formula & space group & system & method & remark & volume [A^3/atom] & experiment \\
\hline
Co3Cr3O8 & R-3m & - & PBE+U & - & 10.5 & - \\
AlCoNa2O4 & C2/m & -2.4% [001] uniaxial strain & PBEsol & - & 9.2 & - \\
CsCl-type AuLi & Pm-3m & - & LAK & - & 16.5 & - \\
ZnMgAsCl & P3m1 & under an applied pressure of 3 GPa & r2SCAN & - & 22.2 & - \\
SnGe & C2/m & +0.75% biaxial strain in the (001) plane & optB86b-vdW & - & 23.7 & - \\
Mo2W2Se3Te5 & P3m1 & +2% [0001] uniaxial strain & rev-vdW-DF2 & - & 23.9 & - \\
SnTiO4 & Cmmm & - & rigid-ion Morse (force field) & - & 11.2 & - \\
alpha-Li2O & - & (111) biaxial strain, ε = -1.6% & PBE & - & 8.1 & unstrained Li2O (Fm-3m): volume = 8.23 Å³/atom (diffraction) \\
AgRb5Te3 & P-62m & under an applied pressure of 4 GPa & PBEsol & - & 35.4 & - \\
TiO2 & P6_222 & under an applied pressure of 6 GPa & rigid-ion Morse (force field) & - & 18.1 & TiO2 (P42/mnm) at ambient pressure: volume = 10.39 Å³/atom (diffraction) \\
NaAs & P212121 & at 3 GPa & PET-OMAD-S (machine-learned potential) & - & 21.8 & - \\
sphalerite ZnSe & - & (111) biaxial strain, ε = -1% & PBEsol+D3(BJ) & - & 21.5 & unstrained ZnSe (F-43m): volume = 22.76 Å³/atom (diffraction) \\
Lu2ZnO4 & I4/mmm & - & PBEsol & - & 11.9 & - \\
Pt2CoHf2Si4 & Imm2 & - & PBE & - & 17.1 & - \\
Zn5MgO6 & P-3m1 & - & PET-OMAD-S (machine-learned potential) & - & 9.7 & - \\
P-AuBr & - & (001) biaxial strain, ε = +0.8% & SevenNet-0+D3(BJ) (machine-learned potential) & - & 27.4 & unstrained AuBr (P42/ncm): volume = 28.02 Å³/atom (diffraction) \\
H2PbO2 & Cm & - & MACE-MPA-0 (machine-learned potential) & - & 12.8 & - \\
CuRhCo6Ta4 & Cm & (100) biaxial strain, ε = -1.6% & PBEsol & - & 12.5 & - \\
ZnCl2 & C2/m & - & rev-vdW-DF2 & - & 21.2 & ZnCl2 (P21/c): volume = 25.10 Å³/atom (diffraction) \\
Ta2O5 & Pmmn & -0.75% [010] uniaxial strain & PET-OMAD-S (machine-learned potential) & doubtful & 13.7 & unstrained Ta2O5 (Pmmm): volume = 12.73 Å³/atom (diffraction) \\
FeInZn3O6 & Cm & - & PBE+U & - & 12.4 & - \\
FeF2 & P42/mnm & - & WC & - & 11.9 & volume = 12.16 Å³/atom (diffraction) \\
vacancy-ordered double perovskite SnCs2Cl6 & - & (001) biaxial strain, ε = -1% & PBE & - & 34.7 & unstrained SnCs2Cl6 (Fm-3m): volume = 30.78 Å³/atom (diffraction) \\
Ga2AlN3 & P3m1 & at 16 GPa & PBEsol & - & 10.3 & - \\
BiNaF6 & R-3 & - & LDA & doubtful: it relaxed to a cell whose proportions differ from the given one's by over 8% & 13.3 & volume = 16.36 Å³/atom (diffraction) \\
WSeO6 & P2_1 & - & PET-OMat-S (machine-learned potential) & - & 13.6 & - \\
TaWSi4 & C2/m & +3% uniaxial strain along [100] & SevenNet-l3i5 (machine-learned potential) & - & 14.4 & - \\
CoGe & Pm-3m & - & PBEsol & - & 12.0 & - \\
2H-SnS2 & P-3m1 & +0.8% biaxial strain in the (0001) plane & BLYP+D3(BJ) & doubtful: it relaxed to a cell whose proportions differ from the given one's by over 8% & 22.6 & - \\
hexagonal CdTe & - & - & Stillinger-Weber (force field) & - & 34.0 & CdTe (F-43m): volume = 34.01 Å³/atom (diffraction) \\
NaInO & P4/mmm & (001) biaxial strain, ε = +2.4% & PBEsol & - & 17.3 & - \\
GaInSb2 & P3m1 & - & PW91 & - & 33.0 & - \\